Relaxed structures from a DFT study of Ni on B's site in BN (P63/mmc)

They can include metastable forms and reference structures, such as a clean host or a free molecule. Learned potentials proposed many of the starting structures, and made any amorphous part.

A periodic cell (B47N48Ni, charge -3), relaxed in HSE06 with forces of up to 0.13 eV/Å left:
96
Lattice="3.7508 -6.4965 6.5286 -7.5016 0 6.5286 -5.001 -8.662 0" pbc="T T T"
N -3.751 -3.589 1.503
B -2.511 -2.882 1.513
N -2.519 -1.454 1.505
B -1.271 -5.057 1.617
N -1.253 -3.607 1.575
B -0.006 -2.868 1.617
B -3.725 -9.365 1.748
N -2.499 -5.772 1.715
B -3.786 -5.039 1.742
N -0.002 -1.447 1.708
B -1.28 -0.698 1.735
B -2.503 -7.25 1.75
N -6.374 -8.004 1.974
N -3.639 -8.006 1.955
N -5.006 -5.632 1.995
Ni -5.009 -7.222 3.189
B -6.222 -7.924 4.76
B -3.781 -7.924 4.756
B -5.001 -5.808 4.761
B -3.748 -12.274 4.909
N -4.996 -11.56 4.906
N -2.5 -11.554 4.898
B -7.488 -10.104 4.864
B -5 -10.109 4.886
B -2.514 -10.103 4.88
N -8.751 -9.383 4.856
N -6.25 -9.401 4.879
N -3.751 -9.401 4.879
N -1.252 -9.383 4.855
B -8.744 -7.931 4.878
B -1.26 -7.931 4.857
N -7.517 -7.209 4.881
N -2.485 -7.21 4.863
N 0.005 -7.216 4.864
B -7.506 -5.773 4.886
B -2.497 -5.774 4.867
B 0.004 -5.774 4.888
N -1.239 -5.051 4.888
N 1.257 -5.056 4.898
N -6.267 -5.043 4.883
N -3.735 -5.045 4.872
B -6.253 -3.621 4.869
B -3.745 -3.621 4.859
B -1.246 -3.611 4.888
N -5.001 -2.887 4.853
N -2.495 -2.891 4.87
B -4.994 -1.446 4.863
N -5 -7.217 5.115
B -1.256 -9.38 8.035
N -1.263 -7.934 8.022
B -2.506 -7.218 8.046
B -0.006 -7.217 8.037
N -6.253 -12.275 8.11
B -7.494 -11.553 8.091
N -9.98 -10.133 8.094
N -7.493 -10.113 8.09
N -5 -10.104 8.108
N -2.517 -10.076 8.063
B -8.746 -9.386 8.09
B -6.244 -9.389 8.088
B -3.751 -9.373 8.068
N -8.717 -7.947 8.093
N -6.241 -7.945 8.094
N -3.758 -7.928 8.075
B -7.492 -7.222 8.089
B -5.003 -7.213 8.075
N -7.502 -5.775 8.118
N -5.006 -5.771 8.101
N -2.515 -5.776 8.069
N -0.035 -5.776 8.066
B -3.756 -5.055 8.079
B -1.26 -5.058 8.074
B -6.26 -5.05 8.104
N -6.252 -3.611 8.12
N -3.744 -3.617 8.088
B -4.996 -2.893 8.093
B -4.984 -11.558 8.152
B -3.753 -13.745 8.284
N -3.76 -12.266 8.262
B -2.475 -11.53 8.288
B -7.501 -14.436 11.43
N -8.751 -13.715 11.424
N -6.257 -13.711 11.42
B -8.755 -12.272 11.435
B -6.257 -12.269 11.429
N -7.507 -11.547 11.414
N -5.013 -11.542 11.429
B -7.511 -10.102 11.404
B -5.005 -10.103 11.413
N -6.255 -9.38 11.393
N -3.755 -9.38 11.405
B -6.252 -7.937 11.404
B -3.749 -7.94 11.412
N -4.999 -7.218 11.41
N -2.499 -7.218 11.404
B -4.997 -5.775 11.434

A periodic cell (B47N48Ni, charge +2, net moment 5 μB), relaxed in HSE06:
96
Lattice="3.7508 -6.4965 6.5286 -7.5016 0 6.5286 -5.001 -8.662 0" pbc="T T T"
N -3.655 -7.997 1.471
B -3.727 -9.442 1.65
B -2.439 -7.212 1.646
N -2.493 -5.776 1.675
B -1.232 -5.053 1.686
B -3.713 -5.016 1.657
N -3.743 -3.598 1.694
N -1.245 -3.614 1.691
B -2.488 -2.894 1.698
B 0.008 -2.904 1.688
N -2.506 -1.456 1.7
N 0.003 -1.452 1.683
B -1.263 -0.771 1.667
B -3.758 -12.267 4.875
N -5 -11.55 4.899
N -2.501 -11.546 4.867
B -7.497 -10.109 4.903
B -5.001 -10.104 4.896
B -2.504 -10.095 4.877
N -8.749 -9.386 4.888
N -6.249 -9.384 4.893
N -3.751 -9.382 4.882
N -1.251 -9.383 4.883
B -8.74 -7.945 4.875
B -6.248 -7.94 4.889
B -3.753 -7.938 4.889
B -1.254 -7.938 4.892
N -7.499 -7.218 4.876
N -5 -7.218 4.882
N -2.501 -7.218 4.889
N -0.001 -7.219 4.891
B -7.499 -5.775 4.882
B -5.001 -5.776 4.89
B -2.503 -5.775 4.9
B -0.011 -5.778 4.887
N -6.251 -5.053 4.882
N -3.751 -5.054 4.892
N -1.252 -5.053 4.903
N 1.247 -5.053 4.873
B -6.25 -3.611 4.888
B -3.749 -3.612 4.903
B -1.252 -3.61 4.909
N -4.999 -2.89 4.889
N -2.499 -2.888 4.91
B -4.993 -1.452 4.879
Ni -1.252 -13.718 7.015
N -2.591 -14.486 8.012
N -1.252 -12.165 8.001
B -3.809 -13.701 8.18
N -6.258 -12.269 8.188
N -3.76 -12.265 8.194
B -7.506 -11.55 8.181
B -5.02 -11.537 8.195
B -2.541 -11.504 8.174
N -9.989 -10.128 8.198
N -7.501 -10.107 8.181
N -5.005 -10.101 8.183
N -2.514 -10.085 8.2
B -8.737 -9.392 8.186
B -6.252 -9.379 8.176
B -3.768 -9.364 8.186
B -1.253 -9.373 8.206
N -8.726 -7.942 8.196
N -6.244 -7.94 8.175
N -3.755 -7.931 8.178
N -1.251 -7.939 8.204
B -7.477 -7.215 8.187
B -5.001 -7.213 8.172
B -2.508 -7.215 8.187
B -0.01 -7.22 8.21
N -7.496 -5.775 8.195
N -5.002 -5.774 8.182
N -2.51 -5.776 8.191
N -0.025 -5.772 8.208
B -6.246 -5.057 8.185
B -3.755 -5.056 8.175
B -1.275 -5.046 8.192
N -6.249 -3.615 8.196
N -3.749 -3.616 8.189
B -4.994 -2.911 8.191
B -7.47 -14.455 11.382
N -6.246 -13.716 11.39
B -6.244 -12.267 11.39
B -8.752 -12.236 11.384
N -7.5 -11.546 11.389
N -5.001 -11.549 11.407
B -7.501 -10.096 11.401
B -5.001 -10.105 11.409
N -6.252 -9.383 11.409
N -3.751 -9.383 11.41
B -6.259 -7.944 11.403
B -3.751 -7.949 11.39
N -5.002 -7.221 11.39
N -2.498 -7.222 11.389
B -5.032 -5.793 11.385
N -8.751 -13.715 11.506

A periodic cell (B47N48Ni, charge +3), relaxed in HSE06 with forces of up to 0.13 eV/Å left:
96
Lattice="3.7508 -6.4965 6.5286 -7.5016 0 6.5286 -5.001 -8.662 0" pbc="T T T"
N -6.336 -7.989 1.54
N -3.663 -7.992 1.521
N -5.003 -5.674 1.513
B -3.745 -9.421 1.629
B -2.467 -7.202 1.632
N -2.489 -5.77 1.639
B -3.721 -5.036 1.639
N 0.001 -1.457 1.635
B -1.253 -0.758 1.646
B -1.239 -5.049 1.654
N -3.752 -3.601 1.698
N -1.249 -3.61 1.667
B -2.497 -2.89 1.695
B 0.004 -2.902 1.653
N -2.509 -1.449 1.704
B -3.752 -12.27 4.869
N -4.999 -11.551 4.882
N -2.5 -11.546 4.864
B -7.499 -10.108 4.888
B -5 -10.106 4.877
B -2.501 -10.099 4.87
N -8.748 -9.385 4.884
N -6.249 -9.384 4.876
N -3.751 -9.383 4.869
N -1.251 -9.381 4.884
B -8.744 -7.943 4.87
B -6.25 -7.94 4.871
B -3.752 -7.94 4.876
B -1.254 -7.939 4.89
N -7.499 -7.219 4.867
N -5 -7.217 4.871
N -2.503 -7.217 4.887
N -0.002 -7.219 4.893
B -7.502 -5.774 4.874
B -5.003 -5.773 4.88
B -2.503 -5.775 4.894
B -0.007 -5.779 4.886
N -6.252 -5.053 4.877
N -3.751 -5.054 4.891
N -1.251 -5.053 4.897
N 1.248 -5.054 4.872
B -6.251 -3.609 4.884
B -3.751 -3.611 4.895
B -1.251 -3.61 4.893
N -4.999 -2.888 4.89
N -2.5 -2.889 4.897
B -4.995 -1.448 4.88
Ni -1.256 -13.724 7.222
B -3.784 -13.699 8.172
N -6.256 -12.269 8.191
N -3.763 -12.265 8.167
B -7.505 -11.55 8.187
B -5.012 -11.541 8.185
B -2.529 -11.527 8.162
N -9.991 -10.115 8.201
N -7.498 -10.107 8.187
N -5.006 -10.102 8.186
N -2.505 -10.093 8.214
B -8.745 -9.388 8.195
B -6.251 -9.378 8.183
B -3.757 -9.379 8.198
B -1.252 -9.377 8.22
N -8.739 -7.945 8.2
N -6.247 -7.938 8.179
N -3.753 -7.939 8.189
N -1.257 -7.937 8.217
B -7.491 -7.216 8.186
B -4.998 -7.217 8.177
B -2.506 -7.216 8.199
B -0.007 -7.222 8.224
N -7.495 -5.775 8.176
N -4.998 -5.775 8.174
N -2.502 -5.773 8.198
N -0.013 -5.779 8.22
B -6.246 -5.054 8.172
B -3.75 -5.056 8.177
B -1.257 -5.049 8.204
N -6.246 -3.614 8.177
N -3.75 -3.614 8.187
B -4.998 -2.895 8.187
B -7.478 -14.45 11.394
N -6.247 -13.716 11.393
B -6.248 -12.269 11.394
B -8.751 -12.246 11.394
N -7.5 -11.547 11.395
N -5.001 -11.548 11.403
B -7.502 -10.1 11.406
B -5.002 -10.104 11.41
N -6.252 -9.383 11.413
N -3.75 -9.383 11.411
B -6.257 -7.944 11.41
B -3.75 -7.945 11.4
N -5.001 -7.219 11.4
N -2.497 -7.22 11.397
B -5.022 -5.788 11.396
N -8.75 -13.715 11.497

A periodic cell (B47N48Ni, charge +1), relaxed in HSE06 with forces of up to 0.10 eV/Å left:
96
Lattice="3.7508 -6.4965 6.5286 -7.5016 0 6.5286 -5.001 -8.662 0" pbc="T T T"
B -2.441 -7.218 1.631
N -2.484 -5.771 1.598
B -3.71 -5.034 1.617
B -1.233 -5.044 1.588
N -3.752 -3.603 1.565
N -1.246 -3.604 1.593
B -2.496 -2.889 1.573
B 0.005 -2.883 1.618
N -2.52 -1.456 1.574
B -3.722 -9.409 1.67
N 0.001 -1.433 1.664
B -1.274 -0.743 1.654
N -6.377 -7.983 1.771
N -3.623 -7.985 1.799
N -5.006 -5.638 1.835
Ni -5.007 -7.259 2.666
N -5 -7.22 4.729
B -3.749 -12.273 4.902
N -5.001 -11.549 4.904
N -2.499 -11.55 4.912
B -7.51 -10.108 4.907
B -5.001 -10.113 4.914
B -2.492 -10.111 4.91
N -8.753 -9.383 4.899
N -6.252 -9.385 4.914
N -3.749 -9.386 4.916
N -1.248 -9.384 4.897
B -6.282 -7.956 4.893
B -3.719 -7.957 4.89
B -8.761 -7.942 4.909
B -1.24 -7.943 4.9
N -7.504 -7.217 4.914
N -2.496 -7.217 4.91
N 0.002 -7.218 4.888
B -7.508 -5.771 4.906
B -2.494 -5.771 4.904
B 0.003 -5.775 4.891
B -5.002 -5.741 4.879
N -6.252 -5.05 4.902
N -3.751 -5.051 4.902
N -1.25 -5.052 4.893
N 1.25 -5.052 4.896
B -6.254 -3.599 4.898
B -3.752 -3.601 4.901
B -1.251 -3.608 4.897
N -5.001 -2.885 4.891
N -2.502 -2.886 4.899
B -5.006 -1.44 4.892
N -6.262 -12.272 8.124
N -3.773 -12.269 8.132
B -7.506 -11.551 8.129
B -5.021 -11.545 8.122
N -9.983 -10.123 8.124
N -7.496 -10.109 8.123
N -5.008 -10.105 8.124
N -2.516 -10.095 8.107
B -8.737 -9.39 8.12
B -6.252 -9.382 8.123
B -3.768 -9.375 8.119
B -1.258 -9.38 8.105
N -8.715 -7.944 8.101
N -6.243 -7.939 8.113
N -3.758 -7.938 8.116
N -1.263 -7.945 8.101
B -7.48 -7.213 8.111
B -5.002 -7.214 8.13
B -2.511 -7.218 8.115
B -0.018 -7.223 8.101
N -7.494 -5.77 8.121
N -5.005 -5.774 8.126
N -2.516 -5.778 8.119
N -0.04 -5.78 8.095
B -3.758 -5.054 8.13
B -1.278 -5.053 8.111
B -6.249 -5.048 8.133
N -6.251 -3.605 8.138
N -3.749 -3.615 8.129
B -4.994 -2.899 8.129
B -3.81 -13.716 8.151
B -2.55 -11.527 8.154
B -7.504 -14.436 11.429
N -8.752 -13.714 11.428
N -6.252 -13.714 11.433
B -8.75 -12.274 11.43
B -6.253 -12.271 11.426
N -7.501 -11.549 11.427
N -5 -11.549 11.423
B -7.498 -10.107 11.416
B -5.002 -10.103 11.415
N -6.25 -9.383 11.409
N -3.751 -9.382 11.418
B -6.248 -7.939 11.412
B -3.751 -7.937 11.418
N -5 -7.217 11.417
N -2.501 -7.216 11.422
B -5 -5.774 11.425

A periodic cell (B47N48Ni, charge +1, net moment 4 μB), relaxed in HSE06 with forces of up to 0.15 eV/Å left:
96
Lattice="3.7508 -6.4965 6.5286 -7.5016 0 6.5286 -5.001 -8.662 0" pbc="T T T"
B -2.455 -7.224 1.636
N -2.495 -5.77 1.605
B -3.715 -5.017 1.623
B -1.24 -5.047 1.585
N -3.75 -3.596 1.564
N -1.249 -3.605 1.581
B -2.497 -2.886 1.56
B 0.005 -2.888 1.605
N -2.517 -1.457 1.557
N 0.001 -1.44 1.648
B -1.273 -0.751 1.644
B -3.717 -9.416 1.66
N -6.37 -7.996 1.788
N -3.627 -8.005 1.793
N -5.009 -5.657 1.823
Ni -4.998 -7.281 2.712
N -5.001 -7.219 4.772
B -3.748 -12.273 4.902
N -5.001 -11.55 4.905
N -2.498 -11.549 4.911
B -7.508 -10.107 4.912
B -5.001 -10.113 4.925
B -2.493 -10.11 4.915
N -8.753 -9.383 4.898
N -6.252 -9.384 4.929
N -3.749 -9.385 4.933
N -1.248 -9.384 4.899
B -6.282 -7.955 4.911
B -3.721 -7.956 4.911
B -8.761 -7.942 4.913
B -1.242 -7.943 4.903
N -7.506 -7.216 4.926
N -2.497 -7.216 4.923
N 0.002 -7.219 4.884
B -7.509 -5.77 4.912
B -2.494 -5.77 4.91
B 0.003 -5.776 4.889
B -5.003 -5.743 4.893
N -1.249 -5.052 4.893
N 1.25 -5.051 4.893
N -6.253 -5.049 4.905
N -3.751 -5.05 4.905
B -6.254 -3.598 4.896
B -3.751 -3.6 4.901
B -1.252 -3.608 4.899
N -5.001 -2.885 4.886
N -2.502 -2.885 4.898
B -5.005 -1.44 4.889
N -6.26 -12.271 8.122
N -3.766 -12.264 8.126
B -7.505 -11.55 8.127
B -5.018 -11.543 8.117
N -9.979 -10.131 8.114
N -7.494 -10.109 8.123
N -5.008 -10.102 8.122
N -2.52 -10.084 8.112
B -8.738 -9.392 8.116
B -6.254 -9.379 8.123
B -3.772 -9.367 8.117
B -1.258 -9.372 8.103
N -8.72 -7.944 8.104
N -6.243 -7.937 8.114
N -3.76 -7.932 8.114
N -1.262 -7.94 8.098
B -7.484 -7.214 8.111
B -5.003 -7.209 8.129
B -2.512 -7.213 8.113
B -0.013 -7.223 8.092
N -7.499 -5.772 8.12
N -5.008 -5.77 8.124
N -2.512 -5.775 8.12
N -0.031 -5.777 8.094
B -3.757 -5.056 8.129
B -6.254 -5.047 8.129
B -1.272 -5.049 8.11
N -6.25 -3.607 8.13
N -3.747 -3.619 8.128
B -4.99 -2.902 8.122
B -3.801 -13.713 8.151
B -2.549 -11.507 8.154
B -7.504 -14.436 11.422
N -8.751 -13.715 11.421
N -6.252 -13.714 11.431
B -8.75 -12.276 11.423
B -6.253 -12.272 11.424
N -7.502 -11.55 11.424
N -5.001 -11.548 11.422
B -7.498 -10.107 11.414
B -5.002 -10.103 11.411
N -6.25 -9.383 11.404
N -3.751 -9.381 11.412
B -6.248 -7.939 11.406
B -3.751 -7.937 11.411
N -5 -7.216 11.409
N -2.501 -7.217 11.415
B -5 -5.773 11.417

A periodic cell (B47N48Ni, charge +1), relaxed in HSE06:
96
Lattice="3.7508 -6.4965 6.5286 -7.5016 0 6.5286 -5.001 -8.662 0" pbc="T T T"
B -3.745 -9.42 1.603
B -2.47 -7.205 1.607
N -2.492 -5.768 1.602
B -3.724 -5.032 1.618
B -1.238 -5.05 1.593
N -3.751 -3.599 1.565
N -1.25 -3.61 1.587
B -2.497 -2.89 1.564
B 0.004 -2.901 1.594
N -2.511 -1.451 1.556
N -0.001 -1.456 1.6
B -1.255 -0.756 1.601
N -6.349 -7.996 1.746
N -3.66 -7.996 1.725
N -5.005 -5.658 1.795
Ni -4.996 -7.238 2.637
B -3.749 -12.273 4.896
N -5.001 -11.549 4.901
N -2.499 -11.55 4.9
B -7.507 -10.107 4.909
B -5.001 -10.112 4.925
B -2.494 -10.111 4.908
N -8.753 -9.384 4.895
N -6.251 -9.383 4.929
N -3.75 -9.384 4.928
N -1.248 -9.385 4.892
B -6.274 -7.951 4.941
B -3.728 -7.951 4.939
B -8.76 -7.942 4.909
B -1.242 -7.944 4.899
N -7.504 -7.218 4.931
N -5.001 -7.216 4.851
N -2.497 -7.217 4.924
N 0.001 -7.219 4.881
B -7.507 -5.771 4.924
B -2.495 -5.77 4.921
B 0.002 -5.776 4.887
B -5.002 -5.747 4.94
N -1.249 -5.052 4.896
N 1.25 -5.052 4.889
N -6.252 -5.049 4.931
N -3.749 -5.05 4.93
B -6.253 -3.6 4.905
B -3.751 -3.601 4.909
B -1.251 -3.609 4.898
N -5.001 -2.886 4.894
N -2.501 -2.885 4.897
B -5.005 -1.441 4.888
B -3.787 -13.697 8.14
N -6.26 -12.269 8.13
N -3.768 -12.261 8.133
B -7.508 -11.548 8.133
B -5.02 -11.538 8.128
N -9.993 -10.118 8.104
N -7.502 -10.105 8.128
N -5.008 -10.099 8.131
N -2.509 -10.09 8.11
B -8.747 -9.387 8.114
B -6.257 -9.379 8.133
B -3.763 -9.373 8.124
B -1.254 -9.375 8.106
N -8.741 -7.943 8.105
N -6.251 -7.937 8.128
N -3.754 -7.935 8.127
N -1.255 -7.938 8.109
B -7.495 -7.214 8.123
B -5.003 -7.216 8.142
B -2.505 -7.215 8.126
B -0.009 -7.219 8.098
N -7.497 -5.773 8.13
N -4.999 -5.776 8.138
N -2.504 -5.775 8.132
N -0.016 -5.775 8.101
B -6.246 -5.056 8.138
B -3.751 -5.053 8.14
B -1.263 -5.047 8.12
N -6.25 -3.615 8.133
N -3.752 -3.613 8.135
B -4.999 -2.898 8.124
B -2.535 -11.525 8.155
B -7.505 -14.436 11.415
N -8.752 -13.715 11.411
N -6.252 -13.715 11.426
B -8.751 -12.275 11.418
B -6.253 -12.272 11.421
N -7.502 -11.551 11.418
N -5.001 -11.55 11.426
B -7.498 -10.108 11.411
B -5.002 -10.105 11.413
N -6.25 -9.384 11.404
N -3.751 -9.383 11.414
B -6.249 -7.941 11.404
B -3.752 -7.939 11.409
N -5.001 -7.218 11.408
N -2.501 -7.217 11.414
B -5 -5.775 11.411

A periodic cell (B47N48Ni, net moment 1 μB), relaxed in HSE06 with forces of up to 0.18 eV/Å left:
96
Lattice="3.7508 -6.4965 6.5286 -7.5016 0 6.5286 -5.001 -8.662 0" pbc="T T T"
N -2.507 -1.446 1.512
B -1.247 -0.747 1.545
N -6.328 -7.983 1.563
B -1.271 -5.064 1.645
N -3.755 -3.585 1.581
N -1.26 -3.619 1.599
B -2.505 -2.887 1.559
B -0.005 -2.905 1.601
N 0.004 -1.468 1.608
B -3.717 -9.433 1.664
B -2.496 -7.241 1.72
N -2.521 -5.783 1.718
B -3.772 -5.028 1.719
N -3.649 -8.052 1.87
N -5.044 -5.618 1.892
Ni -5.112 -7.281 2.615
B -3.748 -12.273 4.896
N -5 -11.549 4.9
N -2.499 -11.55 4.902
B -7.506 -10.107 4.899
B -4.998 -10.11 4.92
B -2.496 -10.11 4.916
N -8.751 -9.383 4.889
N -6.25 -9.382 4.92
N -3.749 -9.385 4.94
N -1.249 -9.384 4.897
B -8.758 -7.941 4.905
B -6.266 -7.948 4.938
B -3.73 -7.949 4.935
B -1.244 -7.942 4.903
N -7.501 -7.217 4.926
N -4.995 -7.213 4.87
N -2.496 -7.217 4.933
N 0.001 -7.218 4.881
B -7.505 -5.769 4.928
B -2.496 -5.771 4.922
B 0.003 -5.774 4.885
B -4.999 -5.75 4.94
N -1.248 -5.051 4.898
N 1.252 -5.053 4.883
N -6.252 -5.049 4.946
N -3.748 -5.048 4.941
B -6.253 -3.603 4.913
B -3.751 -3.603 4.911
B -1.249 -3.608 4.895
N -5.001 -2.885 4.899
N -2.5 -2.885 4.896
B -5.004 -1.442 4.888
B -3.77 -13.69 8.083
N -6.255 -12.265 8.118
N -3.762 -12.247 8.149
B -7.502 -11.551 8.124
B -5.008 -11.537 8.129
N -9.976 -10.147 8.098
N -7.496 -10.11 8.124
N -5.008 -10.093 8.125
N -2.52 -10.052 8.091
B -8.744 -9.395 8.123
B -6.254 -9.38 8.129
B -3.765 -9.356 8.105
B -1.255 -9.361 8.097
N -8.737 -7.951 8.137
N -6.25 -7.938 8.126
N -3.758 -7.92 8.112
N -1.253 -7.921 8.084
B -7.501 -7.221 8.141
B -5.006 -7.209 8.134
B -2.503 -7.206 8.107
B -0.002 -7.209 8.059
N -5.007 -5.772 8.136
N -2.503 -5.768 8.117
N -0.011 -5.765 8.056
B -6.261 -5.059 8.146
B -3.752 -5.056 8.131
B -1.256 -5.044 8.099
N -6.254 -3.623 8.135
N -3.746 -3.621 8.122
B -4.995 -2.912 8.114
B -2.519 -11.484 8.204
N -7.513 -5.779 8.157
B -7.504 -14.436 11.42
N -8.751 -13.715 11.409
N -6.251 -13.715 11.425
B -8.751 -12.274 11.428
B -6.253 -12.272 11.429
N -7.501 -11.55 11.421
N -5.001 -11.549 11.434
B -7.5 -10.108 11.417
B -5.002 -10.105 11.419
N -6.251 -9.384 11.405
N -3.751 -9.383 11.42
B -6.25 -7.94 11.403
B -3.751 -7.939 11.41
N -5 -7.219 11.402
N -2.5 -7.218 11.411
B -4.998 -5.775 11.413

A periodic cell (B47N48Ni, charge +3), relaxed in DD-RSH-CAM with forces of up to 0.19 eV/Å left:
96
Lattice="3.7508 -6.4965 6.5286 -7.5016 0 6.5286 -5.001 -8.662 0" pbc="T T T"
B -3.73 -9.454 1.517
B -2.439 -7.202 1.533
N -2.497 -5.771 1.519
B -1.239 -5.045 1.532
N -1.249 -3.608 1.531
B -2.496 -2.895 1.546
B 0.005 -2.905 1.515
N -2.511 -1.457 1.543
N -0.001 -1.454 1.483
B -1.265 -0.779 1.529
B -3.714 -5.013 1.571
N -3.751 -3.592 1.568
N -3.616 -8.025 1.737
N -6.355 -8.001 1.754
N -5.007 -5.624 1.827
Ni -4.971 -7.255 2.855
B -3.75 -12.27 4.897
N -4.999 -11.548 4.912
N -2.498 -11.549 4.897
B -7.508 -10.111 4.927
B -2.493 -10.109 4.922
N -8.755 -9.384 4.9
N -1.247 -9.384 4.9
B -8.759 -7.945 4.916
B -1.246 -7.943 4.923
N -5.001 -7.217 4.939
N 0.001 -7.217 4.893
B -7.505 -5.773 4.942
B -0.001 -5.77 4.896
N 1.25 -5.051 4.891
N -1.249 -5.05 4.912
B -6.249 -3.604 4.912
B -3.752 -3.601 4.926
B -1.253 -3.606 4.911
N -5.003 -2.885 4.9
N -2.502 -2.886 4.91
B -5.004 -1.444 4.887
B -5.003 -10.112 4.959
N -6.253 -9.386 4.963
N -3.747 -9.387 4.971
B -6.278 -7.957 5.006
B -3.722 -7.957 5.02
N -7.504 -7.219 4.956
N -2.498 -7.217 4.973
B -2.495 -5.769 4.961
B -5.001 -5.741 5.004
N -6.253 -5.05 4.956
N -3.749 -5.049 4.968
B -3.817 -13.697 8.104
N -6.258 -12.271 8.124
N -3.768 -12.266 8.087
B -7.501 -11.549 8.128
B -5.024 -11.535 8.105
B -2.554 -11.501 8.136
N -9.984 -10.131 8.07
N -7.502 -10.106 8.12
N -5.011 -10.098 8.133
N -2.52 -10.081 8.135
B -8.74 -9.389 8.092
B -6.256 -9.377 8.134
B -3.772 -9.365 8.143
B -1.259 -9.369 8.127
N -8.726 -7.94 8.076
N -6.249 -7.936 8.132
N -3.761 -7.928 8.146
N -1.258 -7.935 8.128
B -7.483 -7.21 8.108
B -2.509 -7.213 8.145
B -0.015 -7.224 8.104
N -7.501 -5.771 8.095
N -5.006 -5.771 8.138
N -2.512 -5.774 8.145
N -0.028 -5.775 8.105
B -6.251 -5.053 8.114
B -3.758 -5.055 8.143
B -1.276 -5.046 8.127
N -6.249 -3.613 8.088
N -3.745 -3.615 8.132
B -4.994 -2.91 8.099
B -5.007 -7.208 8.154
B -7.502 -14.438 11.399
N -8.755 -13.713 11.407
N -6.254 -13.719 11.418
B -8.75 -12.267 11.401
B -6.251 -12.276 11.407
N -7.498 -11.549 11.402
N -5.002 -11.55 11.42
B -7.497 -10.105 11.402
B -5.002 -10.105 11.403
N -6.249 -9.385 11.395
N -3.751 -9.38 11.407
B -6.254 -7.945 11.4
B -3.751 -7.937 11.399
N -5.005 -7.217 11.404
N -2.502 -7.216 11.407
B -5.006 -5.773 11.4

A periodic cell (B47N48Ni, charge +2, net moment 5 μB), relaxed in DD-RSH-CAM:
96
Lattice="3.7508 -6.4965 6.5286 -7.5016 0 6.5286 -5.001 -8.662 0" pbc="T T T"
N -3.635 -8.007 1.5
B -3.72 -9.451 1.696
B -2.428 -7.211 1.694
N -2.494 -5.775 1.729
B -1.231 -5.051 1.715
B -3.71 -5.009 1.705
N -3.743 -3.594 1.705
N -1.244 -3.612 1.711
B -2.489 -2.894 1.711
B 0.009 -2.905 1.716
N -2.509 -1.459 1.709
N 0.005 -1.45 1.734
B -1.266 -0.78 1.713
N -2.502 -11.546 4.839
N 1.248 -5.054 4.843
B -3.758 -12.268 4.85
N -4.999 -11.55 4.893
B -7.498 -10.109 4.903
B -5.001 -10.105 4.895
B -2.502 -10.095 4.866
N -8.749 -9.385 4.884
N -6.249 -9.384 4.892
N -3.751 -9.382 4.881
N -1.251 -9.382 4.879
B -8.741 -7.945 4.865
B -6.248 -7.942 4.895
B -3.752 -7.938 4.895
B -1.253 -7.938 4.89
N -7.499 -7.219 4.877
N -5.001 -7.218 4.876
N -2.502 -7.218 4.889
N -0.001 -7.218 4.885
B -7.5 -5.775 4.884
B -5.001 -5.774 4.897
B -2.502 -5.774 4.903
B -0.011 -5.778 4.875
N -6.252 -5.053 4.885
N -3.751 -5.053 4.895
N -1.251 -5.054 4.903
B -6.25 -3.61 4.888
B -3.748 -3.61 4.906
B -1.251 -3.61 4.907
N -4.999 -2.889 4.892
N -2.498 -2.888 4.911
B -4.991 -1.452 4.868
Ni -1.252 -13.72 6.936
N -2.61 -14.497 8.041
N -1.255 -12.146 8.03
B -3.822 -13.701 8.225
N -6.256 -12.27 8.192
N -3.759 -12.267 8.245
B -7.502 -11.551 8.177
B -5.02 -11.537 8.218
B -2.548 -11.493 8.22
N -9.983 -10.133 8.21
N -7.497 -10.109 8.179
N -5.005 -10.102 8.19
N -2.517 -10.077 8.211
B -8.732 -9.394 8.194
B -6.251 -9.38 8.176
B -3.771 -9.361 8.19
B -1.254 -9.37 8.212
N -8.72 -7.944 8.21
N -6.241 -7.94 8.169
N -3.756 -7.93 8.171
N -1.256 -7.937 8.198
B -7.473 -7.216 8.193
B -5.001 -7.211 8.166
B -2.51 -7.214 8.178
B -0.014 -7.223 8.215
N -7.497 -5.777 8.204
N -5.007 -5.772 8.174
N -2.512 -5.775 8.18
N -0.031 -5.775 8.216
B -6.25 -5.054 8.188
B -3.758 -5.058 8.163
B -1.278 -5.047 8.191
N -6.246 -3.612 8.204
N -3.744 -3.619 8.18
B -4.989 -2.913 8.193
B -7.47 -14.456 11.322
B -8.752 -12.236 11.325
B -5.032 -5.793 11.324
N -8.751 -13.715 11.408
N -6.247 -13.716 11.362
B -6.244 -12.267 11.367
N -7.501 -11.547 11.361
N -5.001 -11.549 11.405
B -7.502 -10.096 11.389
B -5.002 -10.105 11.405
N -6.252 -9.383 11.406
N -3.751 -9.384 11.406
B -6.26 -7.945 11.39
B -3.751 -7.949 11.365
N -5.003 -7.221 11.361
N -2.497 -7.222 11.361
